DFT results

With DFT-LDA, we obtain for an ordered Sn0.5Si0.5O2(010) slab (Cmmm, No. 65) (t_film = 6.4 Å) an ionization potential of 7.8 eV.
With DFT-LDA, we obtain for an In3GaTe2Se2(100) slab (C2, No. 5) (t_film = 4.1 Å) an ionization potential of 5.4 eV.
When SiO2 (amorphous) is measured, the ionisation energy is 9.4 eV. Calculations on the (100) surface of stishovite (SiO2) (P42/mnm) (16.9 Å film) with PBE0@PBE yield an ionization potential of 10.3 eV.
Calculations on a Zn4SSe2Te(11-20) slab (P3m1, No. 156) (t_film = 10.2 Å) with r2SCAN+rVV10 yield an ionization potential of 5.6 eV.
With GGA-PBE, we obtain for a HfSiC2(11-20) slab (R3m, No. 160) (t_film = 9.9 Å) an ionization potential of 3.7 eV.
Calculations on a sheet of BiSbSe3 (R3m) (1 layer) with HSE06 hybrid DFT (remark: doubtful) yield an ionization potential of 6.0 eV.
Calculations on an atomically thin sheet of SnGeSb4Te8 with DFT-LDA (remark: doubtful) yield an ionization potential of 4.7 eV.
Calculations on an ordered Hg0.5Zn0.5Se(11-20) slab (P3m1, No. 156) (t_film = 8.3 Å) with GGA-PBE yield an ionization potential of 5.6 eV.
Calculations on P substituting for Te in a sheet of In2TeSe (25% P) with GGA-PBE (remark: doubtful) yield an ionization potential of 5.4 eV.
Experiment gives MgO (Fm-3m) an ionisation energy of 9.1 eV (UPS). Calculations on a h-BN-type MgO(10-10) slab (t_film = 18.1 Å) with LAK yield an ionization potential of 5.6 eV.
Calculations on an atomically thin sheet of TaVO5 (P21/m, No. 11) (2-layer stack) with GGA-PBEsol yield an ionization potential of 8.6 eV.
Calculations on a LaSbTe(100) slab (P4/nmm, No. 129) (t_film = 4.4 Å) with GGA-PBEsol yield an ionization potential of 4.9 eV.
When ZnO (P63mc) is measured, the ionisation energy is 7.92 eV. With GGA-PBE, we obtain for a ZnO(110) slab (F-43m, No. 216) (t_film = 9.8 Å) an ionization potential of 6.0 eV.
Calculations on an YScN2(110) slab (P4/mmm, No. 123) (t_film = 11.8 Å) with DFT-LDA yield an ionization potential of 3.6 eV.
Calculations on a thin film exposing the (100) face of HfO2 (about 10 Å thick, with selenium in place of the outermost oxygen) with HSE06@PBE yield an ionization potential of 6.1 eV.
Calculations on a KO3Br(11-20) slab (R3m, No. 160) (t_film = 11.8 Å) with PBE+D4 yield an ionization potential of 6.4 eV.
Calculations on a zinc blende SnC(110) slab (F-43m, No. 216) (d_slab = 8.9 Å, hydrogen termination) with HSE06@PBE yield an ionization potential of 5.0 eV.
With HSE06@PBE, we obtain for a CdMgSTe(11-20) slab (P3m1, No. 156) (t_film = 4.3 Å) an ionization potential of 6.6 eV.
With GGA-PBE, we obtain for the (11-20) surface of InAlAsSb (R3m) (8.7 Å film) an ionization potential of 4.9 eV.
With GGA-PBEsol, we obtain for an ordered HgSe0.8Te0.2(100) slab (I-4m2, No. 119) (t_film = 6.6 Å) an ionization potential of 5.1 eV.
In the lab, GaSe (P-6m2) shows an ionisation energy of 5.4 eV (ultraviolet photoemission in ultrahigh vacuum). With rev-vdW-DF2, we obtain for an atomically thin sheet of δ-GaSe (1-layer) an ionization potential of 6.0 eV.
With GGA-PBE, we obtain for an YScAl2N4(11-20) slab (R-3m, No. 166) (t_film = 4.7 Å) an ionization potential of 3.5 eV.
With HSE06@PBE, we obtain for a thin film exposing the (111) face of CaF2 (approximately 13 Å thick) an ionization potential of 9.9 eV.
Calculations on an InGaAlAs3(010) slab (Imm2, No. 44) (t_film = 10.4 Å) with PBE0@PBE yield an ionization potential of 5.7 eV.
With HSE06 hybrid DFT, we obtain for an atomically thin sheet of ScGe2SbSe5 (P3m1, No. 156) (1-layer) (remark: doubtful) an ionization potential of 5.2 eV.
As measured, CsI (Pm-3m) has an ionisation energy of 6.4 eV (photoemission threshold). Calculations on a NaCl-type CsI(001) slab (t_film = 7.6 Å) with GGA-PBEsol yield an ionization potential of 5.5 eV.
Calculations on the (11-20) surface of MgHgZn2S4 (P3m1) (5.9 Å film) with GGA-PBEsol yield an ionization potential of 6.1 eV.
Calculations on an atomically thin sheet of Pt6TeSe10S with r2SCAN meta-GGA (remark: doubtful) yield an ionization potential of 5.8 eV.
With HSE06@PBE, we obtain for an atomically thin sheet of MoSSe (Cm, No. 8) (3-layer stack) (remark: doubtful) an ionization potential of 5.3 eV.
Calculations on a Pb2SnCd2S5(11-20) slab (R3m, No. 160) (t_film = 8.0 Å) with DFT-LDA yield an ionization potential of 5.0 eV.
Calculations on the (111) surface of vacancy-ordered double perovskite Cs2SnCl6 (Fm-3m) (11.9 Å film) with DFT-LDA yield an ionization potential of 6.9 eV.
Calculations on the (0001) surface of Al2S3 (R-3c) (8.2 Å film) with optB86b-vdW yield an ionization potential of 7.2 eV.